Calculations on θ-copper dialuminide with GGA-PBE yield a bulk modulus B of 100 GPa. In the lab, CuAl2 (I4/mcm) shows a bulk modulus of 117 GPa (powder, equation of state fit).
Calculations on beta-uranium trioxide with r2SCANh yield a calculated min. direct gap of 2.75 eV. In the lab, it shows a band gap of 2.17 eV (experimental value quoted from Idriss).
Calculations on tetragonal uranium ruthenium silicide URu2Si2 (#139) with PBE0 (remark: without LO-TO splitting) yield a highest optical phonon frequency at Γ of 422 cm-1. In the lab, it shows a highest zone-centre phonon of 429.1 cm⁻¹ (body-centred tetragonal, single crystal, inelastic neutron scattering).
Calculations on rhombohedral gallium fluoride with vdW-DF-cx yield a calculated electronic band gap of 5.0 eV. Experimentally, GaF3 (R-3c) has a band gap of 9.6 eV (rhombohedral).
With B3LYP, we obtain for monoclinic gallium trichloride (#12) (remark: it relaxed far from the starting structure) a calculated min. direct gap of 6.39 eV.
With LAK, we obtain for rock-salt lanthanum phosphide (on the r2SCAN+rVV10 structure) a calculated min. direct gap of 0.57 eV.
Calculations on monoclinic tungsten tetrachloride (#12) with HSEsol yield a mean atomic volume of 25 A^3/atom.
Calculations on orthorhombic Ga2Na2GeS6 (#43) (on the r2SCAN structure) with QSGW with the vertex yield a calculated min. direct gap of 4.84 eV. When Ga2Na2GeS6 (Fdd2) is measured, the band gap is 3.1 eV.
Calculations on tetragonal manganese(II,III) oxide (#141) with HSEsol yield an effective isotropic shear modulus μ of 53.4 GPa, an isotropic Young's modulus of 144 GPa, a Poisson coefficient ν in the isotropic approximation of 0.344, a c11 of 295 GPa, a c12 of 92.1 GPa and a c13 of 114 GPa.
With RPBE, we obtain for galena (PbS) (Fm-3m) a calculated min. direct gap of 0.71 eV. Experimentally, it has a smallest direct gap of 0.41 eV (rocksalt, 300 K).
Calculations on gamma-tungsten trioxide with r2SCAN, corrected for spin-orbit coupling yield a formation energy per atom of -2.3 eV/atom. In experiments on it, the formation enthalpy is -200.84 kcal/mol (298 K, yellow form).
With QSGW, we obtain for rhombohedral cadmium chloride (#166) (on the r2SCAN+rVV10 structure) a calculated electronic band gap of 6.9 eV. Experimentally, CdCl2 (R-3m) has a band gap of 6.4 eV (single crystal, near-normal-incidence reflectance).
Calculations on defect chalcopyrite cadmium indium telluride with SCAN yield a mean atomic volume of 36 A^3/atom. As measured, it has a volume of 34.10 Å³/atom (diffraction).
Calculations on bertrandite (Be4Si2O9H2) with HSEsol yield a mean atomic volume of 9 A^3/atom. In experiments on it, the volume is 8.94 Å³/atom (diffraction).
Calculations on orthorhombic silver chromate with BEEF-vdW yield a unit cell dimension a of 10.371 Å, a b-axis lattice constant of 7.104 Å and a lattice constant c of 5.771 Å. Experimentally, it has a = 10.065, b = 7.013, c = 5.538 Å (powder X-ray diffraction, on the paper's own axes).
Calculations on gallium arsenide with DFT-LDA yield a zone-center TO phonon frequency of 269 cm-1. As measured, it has a zone-centre TO phonon of 267 cm⁻¹ (zincblende, neutron scattering).